{"formula": "ZrN", "sg": "P6₃/mmc, no. 194", "case": "starting from the P3̄m1 structure", "xc": "SCAN", "electronic DOS in a window of about ±0.2 eV centered on the Fermi energy [states/eV per atom]": 0.253, "energy relative to the P63/mmc phase [meV per atom]": 0.00}
{"formula": "ZnBe₃Se₄", "sg": "P4̄3m, no. 215", "xc": "PET-OMat-S (machine-learned potential)", "longitudinal wave speed cL in a polycrystal [km/s]": 5.310, "speed of sound (shear waves, polycrystal) [km/s]": 3.120, "Debye temperature ΘD from the average sound velocity [K]": 386.8}
{"formula": "ScInGa2O6", "sg": "P-3m1", "case": "-3% biaxial strain in the (10-10) plane", "xc": "PBEsol", "unit-cell parameter c [Å]": 11.53, "density [g/cm³]": 5.992, "mean nearest-neighbor separation [Å]": 1.951, "shortest In–neighbor distance in the first coordination shell [Å]": 2.155, "distance from In to its farthest first-shell neighbor [Å]": 2.200, "ε⊥ (normal to the (101̄0) plane) [%]": 3.150}
{"formula": "V₆NaK₂O₁₃", "sg": "C2/m, no. 12", "xc": "PBE+U", "a-axis length [Å]": 15.05, "b [Å]": 3.862, "unit-cell parameter c [Å]": 9.292, "cell angle beta (conventional cell) [degrees]": 98.30}
{"formula": "PtS", "sg": "P42/mmc", "case": "+1.8% shear strain between [110] and [001]", "xc": "GFN1-xTB (tight binding)", "remark": "doubtful: it relaxed to a cell whose proportions differ from the given one's by over 8%", "total energy per atom referenced to zero strain [meV per atom]": 0.321, "shear stress [GPa]": 0.312}
{"formula": "ZrTiO4", "sg": "C2/m", "case": "-1.5% biaxial strain in the (001) plane, other dimensions held", "xc": "PBE", "mean biaxial stress (tension positive) [GPa]": -6.216}
{"formula": "PtIrMo₅Nb", "sg": "Pmm2, no. 25", "xc": "r²SCAN", "electronic DOS in a window of about ±0.2 eV centered on the Fermi energy [states/eV per atom]": 1.125}
{"formula": "NiPd", "sg": "R-3m", "xc": "PBEsol", "electronic DOS in a window of about ±0.2 eV centered on the Fermi energy [states/eV per atom]": 1.599, "average vF [10⁵ m/s]": 2.885, "spin polarisation of the electronic states near the Fermi level [%]": -74.87, "maximum local spin moment [Bohr magnetons]": 0.771}
{"formula": "GeSi7", "sg": "Pmm2", "case": "at 2 GPa", "xc": "PBEsol", "V/N [A^3/atom]": 19.9}
{"formula": "TiMg₄SiO₈", "sg": "F4̄3m, no. 216", "xc": "AM05", "calculated Eg (direct) [eV]": 4.687}
{"formula": "Ni₃CoGe₂Si₂", "sg": "Pm, no. 6", "xc": "PBEsol", "shortest Ge–neighbor distance in the first coordination shell [Å]": 2.309, "distance from Ge to its farthest first-shell neighbor [Å]": 2.758}
{"formula": "alpha-MnS", "sg": "Fm3̄m, no. 225", "xc": "revPBE", "remark": "not the ground state", "magnetic moment [μB/atom]": 2.26}
{"formula": "Nb₂LiNaO₆", "sg": "R3, no. 146", "case": "+1% isotropic strain within the (0001) plane", "xc": "PBE", "effective mass of electrons [m0]": 1.16}
{"formula": "AlGaO₃", "sg": "R3̄, no. 148", "case": "P = 4.5 GPa", "experiment": "AlGaO3 (alloy, R-3c): band gap = 6.45 eV (film, XPS energy-loss onset)", "xc": "LDA", "calculated Eg (direct) [eV]": 4.325}
{"formula": "LaYH6O6", "sg": "P-6", "case": "on the lattice of YInH6O6", "xc": "PBEsol", "effective mass of electrons [m0]": 0.62}
{"formula": "sulvanite Cu3VS4", "sg": "P-43m", "xc": "PBE0", "calculated Eg (direct) [eV]": 3.187}